Q: What does PBEsol give for TiTaNbN<sub>3</sub> in Pmm2?
A: The average volume per atom is 10 Å³ per atom.

Q: What does PET-OMAD-S (machine-learned potential) give for MnP-type IrSi in Pnma?
A: The average volume per atom is 14 Å³ per atom.
As measured, it has a volume of 13.99 Å³/atom (diffraction).

Q: What does PET-OMat-S+D3(BJ) (machine-learned potential) give for ordered WS<sub>0.75</sub>Se<sub>1.25</sub> in P3m1?
A: The average volume per atom is 19 Å³ per atom.

Q: What does LDA give for InSc3N4 in Pmm2?
A: The average volume per atom is 13 Å³ per atom.

Q: What does LDA give for RuPBr in P-6m2 (at 0.5 GPa) (remark: doubtful)?
A: The average volume per atom is 18 Å³ per atom.

Task: estimate the PBE result for magnesium oxide (MgO) in Pm-3n (biaxially strained by -2% in the (001) plane).
Answer: average volume per atom 14 Å³ per atom
In the lab, unstrained MgO (Fm-3m) shows a volume of 9.33 Å³/atom (298 K, diffraction).

Task: estimate the PBEsol result for GeHf<sub>5</sub>N<sub>8</sub> in F-43m.
Answer: average volume per atom 13 Å³ per atom

Task: estimate the LDA result for Ga<sub>2</sub>Al<sub>5</sub> in C2/m.
Answer: average volume per atom 16 Å³ per atom

Q: What does revTPSS give for RuRh in R-3m (biaxially strained by -1.5% in the (11-20) plane)?
A: The average volume per atom is 13 Å³ per atom.

Q: What does PBEsol give for lutetium nickel borocarbide (LuNi<sub>2</sub>B<sub>2</sub>C) in I4/mmm (uniaxial [110] strain of -0.75%)?
A: The average volume per atom is 10 Å³ per atom.

Q: What does r2SCAN give for NaLiAu2Ge2 in Imm2 (+2.4% biaxial strain in the (100) plane)?
A: The average volume per atom is 19 Å³ per atom.

Task: estimate the PBE result for Ta2NbCN2 in Imm2.
Answer: average volume per atom 12 Å³ per atom